Computed values

| Crystal | Symmetry | Case | Functional | Remark | Result | experiment |
|---|---|---|---|---|---|---|
| CaMn3O4 | Pm-3m, cubic | - | r²SCAN+U, quasi-harmonic to first order | - | mean linear thermal expansion at 300 K by r2SCAN+U 15.0 10⁻⁶/K; mean linear thermal expansion from 300 to 1000 K by r2SCAN+U 16.2 10⁻⁶/K; mean Grüneisen parameter at 300 K by r2SCAN+U 2.11; thermal pressure coefficient at 300 K by r2SCAN+U 6.40 MPa/K | - |
| Na5(CN2)2(N3) | I4/mmm | (100) surface | r2SCAN | - | surface energy 0.6 J/m2 | - |
| InMg2SbTe2(10-10) slab | P6_3mc, hexagonal | - | r²SCAN+rVV10 | - | surface energy 0.6 J/m2 | - |
| MgHg4S5 | I-4m2 | - | r²SCAN+rVV10 | - | shear modulus 14 GPa; Young's modulus 40 GPa | - |
| zinc-blende MgSe | F-43m | - | PBEsol | - | shear modulus 15 GPa; Young's modulus 41 GPa | - |
| Ir3Ge | I4/mcm | (103) surface | r2SCAN | - | work function 5.0 eV | - |
| Be3C4Mg2W | P-3m1, trigonal | - | HSE06 | - | magnetic moment 0.0 μB/atom | - |
| Sr2Pr3As4Br | R-3m | - | r²SCAN+rVV10 | - | shear modulus 35 GPa; Young's modulus 85 GPa | - |
| Ca3B7C13 | Pmm2 | - | r2SCAN | - | bulk modulus 137 GPa | - |
| Er3Ni2O14Sb3 | C2, monoclinic | - | r²SCAN+U | 4f moments left out | lead of parallel spins over the best other order -1.8 meV per magnetic atom | - |
| As2CuGa3Te2 | P-4m2, tetragonal | - | r²SCAN+rVV10 | - | lattice thermal conductivity along a at 300 K by the Boltzmann equation in r2SCAN 15.66 W/(m K); lattice thermal conductivity along b at 300 K by the Boltzmann equation in r2SCAN 15.66 W/(m K); lattice thermal conductivity along c at 300 K by the Boltzmann equation in r2SCAN 9.88 W/(m K); free path beyond which half of the heat is carried at 300 K by the Boltzmann equation in r2SCAN 95.5 nm; mean lattice thermal conductivity with one isotope of each element at 300 K by the Boltzmann equation in r2SCAN 14.10 W/(m K); share of the heat-carrying phonons' scattering that is by four-phonon collisions at 300 K by the Boltzmann equation in r2SCAN 12.3 % | - |
| Al2O5Yb2 | Pnma, orthorhombic | - | HSE06 | - | calculated band gap 1.1 eV | - |
| La2NiIrB2 | P21 | - | phonons alone in r²SCAN, at 300 K | - | mean free path of electrons at 300 K in r2SCAN 2.2 nm | - |
| As6K2Si3Sn | C2/c, monoclinic | - | r2SCAN | - | bulk modulus 36 GPa | - |
| corundum-type Co2O3 | - | element: O, hole: whole | r²SCAN, with a whole hole | - | first inflection of the O K edge with a whole hole 530.6 eV; first peak of the O K edge with a whole hole 531.1 eV; cross-section at the first peak of the O K edge with a whole hole 1.550 Mb; tallest peak of the O K edge with a whole hole 531.1 eV | - |
| Sm6MoO12 | R-3 | - | r2SCAN | - | volume 15 Å³/atom | - |
| CrO6SbZr(10-12) slab | P-31c, trigonal | - | r²SCAN+U | - | surface energy 1.4 J/m2 | - |
| Zr4BeB7 | P-6m2 | - | PBEsol | - | phonon-limited resistivity at 300 K along the best direction 8.69 μΩ cm; ratio of the highest to the lowest resistivity by direction 1.34; phonon-limited resistivity at 77 K by Ziman's formula 0.49 μΩ cm; rise of the phonon-limited resistivity with temperature at 300 K 0.508 % per K; Drude lifetime of the electrons at 300 K 24.9 fs; plasma energy in PBEsol 4.55 eV | - |
| CoSbSe | Pca2_1, orthorhombic | - | r2SCAN | - | formation energy -0.3 eV/atom | - |
| CdP2 | Pna21 | - | r2SCAN | - | lattice thermal conductivity in its best direction at 300 K by the Boltzmann equation in r2SCAN 10.04 W/(m K) | - |
| CrGe5SeTe6 | R3m, rhombohedral | double counting: fixed, bands: r2scan, kelvin: 600 | r²SCAN+DMFT at 600 K with a fixed double counting | with mostly assumed scattering | paramagnet's power factor at 600 K by DMFT 1.8 μW/(cm K²); paramagnet's electronic thermal conductivity at 600 K by DMFT 9.2 W/(m K) | - |
| HfSiTe | P4/nmm, tetragonal | - | r²SCAN+D4 | - | volume 22 Å³/atom | volume = 21.84 Å³/atom (diffraction) |
| Bi2K3O12V3 | C2/c, monoclinic | temperature: 300 | r2SCAN | - | lattice thermal conductivity along c at 300 K by the Boltzmann equation in r2SCAN 1.20 W/(m K) | - |
| Li5Ag2CuMg4Ge4Te16 | P2 | - | r2SCAN | - | formation energy -0.6 eV/atom | - |